Computed values

* kesterite Cu₂ZnSnSe₄ [I4̄, tetragonal], -1.5% [001] uniaxial strain: DFT (PBE) atomic volume 23.9 Å3/atom; vs experimental value: unstrained Cu2ZnSnSe4 (I-42m): volume 22.93 Å³/atom (diffraction)
* GaAlAsSb [R3m], +2% biaxial strain in the (0001) plane: DFT (PBE) atomic volume 27.5 Å3/atom
* Ca₂ZnBi₂ [Ibam, orthorhombic]: PET-OMat-S (machine-learned potential) atomic volume 30.7 Å3/atom
* Na₄FeO₃ [Cc, monoclinic], -1% [001] uniaxial strain: DFT (PBEsol) atomic volume 14.7 Å3/atom; vs experimental value: unstrained Na4FeO3 (Cc): volume 14.99 Å³/atom (diffraction)
* ordered TiSi₀.₇₅Ge₀.₂₅ [Pmmm, orthorhombic]: PET-OMat-S (machine-learned potential) atomic volume 15.1 Å3/atom
* galena (PbS) [Fm3̄m, cubic]: MACE-MPA-0 (machine-learned potential) atomic volume 27.3 Å3/atom; vs experimental value: volume 26.06 Å³/atom (250 K, diffraction)
* ScAl₅N₆ [C2/m, monoclinic], -1% [010] uniaxial strain: PET-OMat-S+D3(BJ) (machine-learned potential) atomic volume 8.7 Å3/atom
* BaSr₂Ru₃O₉ [P4/mmm, tetragonal], biaxially strained by -0.5% in the (100) plane: MACE-MPA-0 (machine-learned potential) atomic volume 12.8 Å3/atom